First-principles data

According to DFT (PBE), the (001) surface of karrooite (MgTi2O5) (Cmcm) (15.2 Å film) has a surface energy σ of 1.06 J/m^2.
At the PET-OMAD-S (machine-learned potential) level, a (1 0 0)-oriented YSc₅N₆ surface (C2/m) (slab thickness = 4.9 Å) shows a surface energy σ of 3.27 J/m^2.
According to r2SCAN meta-GGA, SnGeSi₂O₈ (Immm) has a V/N of 9.2 Å3/atom.
According to DFT (PBEsol), Sr₄Ca₄SnGe₃ (Pm) has an average distance d_avg from Sn to the 9 nearest atoms of 3.351 Å and an average distance d_avg from Ge to the 9 nearest atoms of 3.296 Å.
According to GFN1-xTB (tight binding), Ge substituting for Si in willemite-II Si3N4 (I-43d) (1 in 12) has a computed max. energy gap near EF of 3.751 eV and a computed energy gap between occupied and unoccupied states of 3.751 eV. Experimentally, undoped Si3N4 (Fd-3m) has a band gap of 4.85 eV (powder, soft X-ray emission and absorption).
According to DFT (PBEsol), BaSrHfTiO₆ (Pmmm) has an average electron effective mass of 0.61 mₑ.
According to DFT (PBEsol), a two-dimensional crystal of GaAlO₃ (R3m) (2L) (remark: doubtful) has a workfunction of 4.25 eV.
At the DFT (PBEsol) level, TiSiO4 (Pmc21) shows an enthalpy of formation of -2.95 eV per atom.
At the bond-order (force field) level, a (1 1 0)-oriented zinc-blende GaAs surface (slab thickness = 6.1 Å) shows a surface energy σ of 1.09 J/m^2. Measurements on it find a surface energy of 0.86 J/m² (zinc-blende, (110) face).
At the DFT-LDA level, the (001) surface of W2MoSi6 (C222) (13.2 Å film) shows a workfunction of 4.50 eV.
At the DFT (PBE) level, a two-dimensional crystal of Ga₂SeS (P6₃mc) (1-layer) (remark: doubtful: it includes the strain energy of another functional's geometry) shows an enthalpy of formation of -0.61 eV per atom.
At the DFT-LDA level, a (1 1 0)-oriented Ni₃Sn₂Sb₂ surface (C2/m) (slab thickness = 11.3 Å) shows a surface energy σ of 1.09 J/m^2.
According to r2SCAN+D3(BJ), a sheet of TiPBr (P3m1) (3 layers) (remark: doubtful) has a VBM depth below vacuum of 4.57 eV.
At the r2SCAN meta-GGA level, Mn_Sr⁰ in K2NiF4-type Sr₂MnO₄ (28-atom host supercell, chemical potentials taken from the elemental phases) shows an energy of formation of 3.95 eV.
At the DFT (PBE) level, Sc_Cd⁰ in ScCdInO₄ (Imma) (28-atom supercell) shows a computed max. energy gap near EF of 1.979 eV and a computed energy gap between occupied and unoccupied states of 0.000 eV.
According to DFT (PBEsol), Sc₂In₂Al₃N₇ (R3m) has an enthalpy of formation of -1.04 eV per atom.
According to Stillinger-Weber (force field), CdZn₂SeTe₂ (P3m1) has an elastic modulus C44 of 23.82 GPa, a νH of 0.314, a longitudinal wave velocity of the polycrystalline aggregate of 3.903 km s⁻¹, a polycrystalline transverse sound velocity of 2.033 km s⁻¹ and a Debye temperature from elastic constants of 222.9 K.
At the DFT (PBE) level, BaSeS (Cc) shows a bulk modulus K of 32 GPa.
At the DFT (PBE) level, Mo₄Re (C2/m) shows an electronic DOS in a window of about ±0.2 eV centered on the Fermi energy of 0.820 states/eV per atom.
At the DFT (PBE) level, Si_C in Ta₂Nb₃CN₄ (P3m1) (1 out of 4) shows a cell parameter a of 2.997 Å, a cell parameter along the c axis of 14.56 Å, a ⟨d⟩ from the doped site to its 6 NNs of 2.378 Å and a volumetric strain based on volume per atom of 2.498 %.
According to HSE06@PBE, a (0 1 0)-oriented monoclinic NaOH surface (slab thickness = 5.1 Å) has a computed band gap Eg of 4.09 eV.
At the r2SCAN meta-GGA level, MgZnSe₂ (R-3m) shows a cell parameter a of 3.819 Å and a cell parameter along the c axis of 18.69 Å.
At the DFT (PBEsol) level, V_In⁰ (site 1 of 3) in In₃GaAl₂P₆ (P3m1) (36-atom supercell) shows a mean radial displacement of the defect's first coordination shell (positive outward) of -0.390 Å and a maximum host-atom displacement of 0.416 Å.
According to MACE-MPA-0 (machine-learned potential), MnZn (Pm-3m) has an enthalpy of formation of 0.04 eV per atom.